{"compound": "CaMg₄P₄Zn", "space_group": "No. 156", "method": "r2SCAN+rVV10", "net spin moment [Bohr magnetons per atom]": 0.00}
{"compound": "Ca₄O₉Ta₂", "space_group": "No. 5", "system": "NSP calculation", "method": "r²SCAN", "computed smallest valence-to-conduction band separation at the same k-point [eV]": 4.39}
{"compound": "FeIr₅Mn₄", "space_group": "No. 83", "method": "r²SCAN", "crystallographic density Dx [g/cm3]": 15.20, "energy relative to competing phases [meV/atom]": 26, "E_coh [eV per atom]": 5.71, "DOS at the Fermi level [per eV per atom]": 0.60}
{"compound": "F₆FeMnRb", "space_group": "No. 216", "system": "transition: Curie", "method": "r2SCAN+U fit to orders, mean field", "mean-field Curie temperature from energy mapping [K]": 448}
{"compound": "MnFe2O4", "space_group": "I-42d", "lab value": "MnFe2O4 (spinel, Fd-3m): formation enthalpy -292.8 kcal/mol (298 K, galvanic cell EMF)", "method": "r2SCAN+U", "ΔHf [eV per atom]": -1.73}
{"compound": "Cs3LiVS5", "space_group": "P-1", "method": "r²SCAN", "ΔHf [eV per atom]": -1.35}
{"compound": "BaMn₂OS₂", "space_group": "No. 123", "method": "r2SCAN+rVV10", "current spin polarization P (maximized over direction) [%]": 0.0, "maximum altermagnetic spin splitting [eV]": 0.00, "average altermagnetic (AM) splitting of opposite-spin bands [eV]": 0.000, "energy gain of the most stable altermagnetic configuration over the lowest non-altermagnetic one [meV per magnetic atom]": -1.5}
{"compound": "layered CrLiO₂", "lab value": "volume 8.76 Å³/atom (diffraction)", "method": "HSE06", "average volume per atom [Å^3/atom]": 8.7}
{"compound": "LiV2Cl5", "space_group": "C2221", "method": "r2SCAN+U+rVV10", "average volume per atom [Å^3/atom]": 20.4}
{"compound": "B₂NiTa", "space_group": "No. 62", "method": "PBE", "ΔHf [eV per atom]": -0.64}
{"compound": "MnNi₃", "space_group": "No. 194", "lab value": "MnNi3 (Pm-3m): saturation moment per atom 1.015 μB (ordered, annealed 3 weeks at 470 C, extrapolated to infinite field and 0 K, specific magnetization)", "method": "r²SCAN", "net spin moment [Bohr magnetons per atom]": 1.42}
{"compound": "Cu₂LaO₄", "space_group": "No. 15", "method": "r²SCAN", "crystallographic density Dx [g/cm3]": 6.51, "energy relative to competing phases [meV/atom]": -13}